Computed values

AuGaHg2Te4 (I-42m, no. 121); r2SCAN; V/N: 33 Å³/atom
CNbTi (R-3m, no. 166); PBEsol; V/N: 13 Å³/atom
H6Rb2Si (Fm-3m, no. 225); r2SCAN; V/N: 15 Å³/atom
TaPtS3Se (P3m1); HSE06+D3(BJ); V/N: 19 Å³/atom
CdS2Zn (P-4m2, no. 115), under 1 GPa; PBEsol; V/N: 22 Å³/atom
La3RhAl3Sn2 (P-62m); r2SCAN+D3(BJ); V/N: 24 Å³/atom
VNbMo4 (P-3m1); r2SCAN; V/N: 16 Å³/atom
AlN (P42/mnm); optPBE-vdW; V/N: 11 Å³/atom [observed: AlN (P63mc): volume 10.43 Å³/atom (diffraction)]
As2CsTa (I-42d, no. 122); LDA; V/N: 36 Å³/atom
Cs2KRbTe2 (P-4m2); r2SCAN; V/N: 55 Å³/atom
Cs2Pb2Se4Sr (C2/m, no. 12), -0.5% isotropic strain within the (001) plane; HSE06; V/N: 37 Å³/atom
Cd3PbSe3Te (Pmm2, no. 25), +3% isotropic strain within the (010) plane; optPBE-vdW; V/N: 35 Å³/atom
Ti3VC2Si2 (Pm); r2SCAN+D3(BJ); V/N: 12 Å³/atom
MgNOY (P4/mmm, no. 123); LDA; V/N: 12 Å³/atom
zinc-blende CdSe (F-43m), +3% biaxial strain in the (111) plane; bond-order (force field); V/N: 29 Å³/atom [observed: unstrained CdSe (P63mc): volume 28.05 Å³/atom (diffraction)]
In6NP2As3 (P3m1); N12; V/N: 25 Å³/atom
LuMg2NbO6 (R3, no. 146); r2SCAN; V/N: 11 Å³/atom
CaLa2Te3 (P-3m1, no. 164); LDA; V/N: 31 Å³/atom
α-CTa2; MS-PBEl; V/N: 14 Å³/atom [observed: volume 13.77 Å³/atom (293 K, diffraction)]
AlMoNb2 (P4/mmm, no. 123); LDA; V/N: 16 Å³/atom
Al2AsIn2PSb2 (Fmm2, no. 42); PBEsol; V/N: 28 Å³/atom
L21 AlCo2Fe, -3.6% [001] uniaxial strain; EAM (force field); V/N: 12 Å³/atom
AlInO6Y2 (P21/c, no. 14); PBEsol; V/N: 11 Å³/atom
Ge3IrSr (I4mm, no. 107); vdW-DF3-opt2; V/N: 20 Å³/atom